compound; space group; case; functional; remark; result; measured
(001) Co1 Cu3 surface; C2/c, No. 15; film thickness 3.5 Å; PBEsol; -; work function Φ 4.8 eV; -
(110) Al1 In1 N2 surface; I-42d, No. 122; film thickness 8.3 Å; PBEsol; -; "mean NN distance 1.915 angstrom; distance between the top and bottom atomic planes of the slab 6.991 angstrom; minimum distance between any two atoms 1.798 angstrom"; -
beta-cristobalite SiO2; I-42d; (110) surface, 8.8 Å film; rSCAN; -; theoretical minimum vertical band gap 4.258 eV; bulk SiO2 (P42/mnm): optical gap = 8.75 eV (single crystal, 290 K, optical absorption threshold)
Cu2 Si2 Th1; I4/mmm, No. 139; neutral Cu self-interstitial, 25-atom cell, chemical potentials of the pure elements; PBEsol; -; formation energy E_f 3.3 eV; -
Bi2Te3; -; sheet; WC; -; CBM depth below vacuum 4.6 eV; -
Co7 Ge6 Ti4; Im-3m, No. 229; neutral antisite Ge on the Co sublattice (4-fold site), supercell size: 34 atoms; PBEsol; -; mean density of states in a window of roughly ±0.4 eV centred on EF 0.734 states/eV per atom; -
Pt1 Se1 Te1; P3m1, No. 156; two-dimensional structure, N = 3 layers; r2SCAN; -; mean density of states in a window of roughly ±0.2 eV centred on EF 0.241 states/eV per atom; -
As1 Se3 Sn1; -; substitutional Ga impurity at the Sn site in a sheet, sublattice concentration 1/6; PBE; doubtful: it includes the strain energy of another functional's geometry; substitutional energy 0.3 eV; -
(10-10) Al2 Cu1 surface; P-3m1, No. 164; film thickness 12.5 Å; PBEsol; -; work function Φ 4.1 eV; -
YLuN2; P4/mmm; -; WC; doubtful; "VRH shear modulus G 139.1 GPa; Hill-averaged Young's modulus 329.5 GPa; polycrystalline Poisson's ratio ν (Hill average) 0.184; aggregate compressional wave velocity VP 6.391 km s⁻¹; polycrystalline transverse sound velocity 3.976 km s⁻¹; elastic-constant Debye temperature TD 544.3 K"; -
Al3 B5 N8; Cm, No. 8; substitutional Zn impurity at the Al site (site 1 of 3), sublattice concentration 1/6; r2SCAN; -; "length of lattice vector a 18.44 angstrom; b 2.751 angstrom; c 4.795 angstrom; average bond length at the dopant site (4 nearest neighbors) 1.896 angstrom; relative change in volume per atom 0.236 %"; -
Sn2AsI; R-3m; (11-20) surface, 6.4 Å film; RPBE; doubtful: it includes the strain energy of another functional's geometry; surface energy γ 0.3 J m⁻²; -
N2 Nb1 Ta1; P-6m2, No. 187; neutral N vacancy defect, supercell size: 36 atoms; PBEsol; doubtful; mean density of states in a window of roughly ±0.4 eV centred on EF 0.195 states/eV per atom; -
(001) Mg1 Pb1 surface; Pmma, No. 51; film thickness 21.4 Å; PET-MAD-S 1.6 (machine-learned potential); doubtful; surface energy γ 0.4 J m⁻²; -
Al6 S1 Se2 Te3; -; two-dimensional structure; r2SCAN; -; average in-plane Young's modulus of the sheet 69.67 N/m; -
Si3 Ta2 Ti3; Ama2, No. 40; -; r2SCAN+SOC; doubtful: it includes the strain energy of another functional's geometry; enthalpy of formation -0.7 eV per atom; -
(010) N5 Sc3 Y2 surface; Immm, No. 71; film thickness 4.7 Å; PBE; -; CBM depth below vacuum 2.5 eV; -
(001) Ag1 Au2 Sn1 surface; Cmcm, No. 63; film thickness 9.8 Å; LDA; doubtful: it includes the strain energy of another functional's geometry; surface energy γ 0.8 J m⁻²; -
Bi1 Pb3 Sb5 Te12; -; two-dimensional structure; PBEsol; doubtful: the cell and its end members may not have kept one structure; enthalpy of mixing from the two-dimensional end members PbBi2Te4 and PbSb2Te4 of the same structure type -0.179 meV per atom; -
bismuth telluroiodide (BiTeI); P3m1, No. 156; neutral antisite I on the Te sublattice, supercell size: 27 atoms; r2SCAN+D3(BJ); doubtful; "net spin magnetisation per cell 0.250 μB; maximum spin magnetic moment on a single atom 0.024 μB"; -
B4 Hf1 Ti1; P6/mmm, No. 191; neutral B vacancy defect, supercell size: 24 atoms; r2SCAN; -; "mean radial displacement of the defect's first coordination shell (positive outward) 0.036 angstrom; maximum host-atom displacement 0.038 angstrom"; -
Hf1 S3 Se1 Zr1; Pm, No. 6; two-dimensional structure, N = 2 layers; PBE0@PBE; -; ionization potential 6.8 eV; -
InBr; Cmcm; (010) surface, 6.0 Å film; HSE06; -; CBM depth below vacuum 2.3 eV; -
(110) CuAu-type NaBi surface; -; film thickness 7.3 Å; PBEsol; -; work function Φ 3.8 eV; -
Ge2 Pb1 Si1; R3m, No. 160; neutral Pb vacancy defect, 28-atom cell, chemical potentials of the pure elements; MS2; doubtful: it includes the strain energy of another functional's geometry; formation energy E_f 0.4 eV; -
NbP2; C2/m; V substituting for Nb, 1 in 12; r2SCAN; -; "length of lattice vector a 8.828 angstrom; b 3.278 angstrom; c 7.524 angstrom; average bond length at the dopant site (8 nearest neighbors) 2.528 angstrom; relative change in volume per atom -1.191 %"; -
Ge3 Si1 Sn2; P3m1, No. 156; neutral antisite Si on the Sn sublattice (site 1 of 4), supercell size: 36 atoms; HSE03; doubtful: the step to a band edge, which was taken from another method's bands, may not hold here; theoretical electronic gap between occupied and empty levels 0.000 eV; -
TiGeSi; F222; (110) surface, 6.3 Å film; r2SCAN; -; mean density of states in a window of roughly ±0.2 eV centred on EF 0.426 states/eV per atom; -
(0001) alpha-quartz germanium dioxide surface; -; film thickness 5.8 Å; PBE+D3(BJ); -; CBM depth below vacuum 6.2 eV; -
(111) fluorite-type cobalt disilicide surface; -; film thickness 18.3 Å; PBE; -; mean density of states in a window of roughly ±0.2 eV centred on EF 0.468 states/eV per atom; -
boron nitride (BN); P-6m2, No. 187; two-dimensional structure, N = 4 layers; vdW-DF-cx; -; energy of cleavage 0.4 J m⁻²; -
As1 In2 Sb1; P-4m2, No. 115; neutral interstitial Cu atom, 32-atom cell, chemical potentials of the pure elements; PET-OMAD-S (machine-learned potential); -; formation energy E_f 0.9 eV; -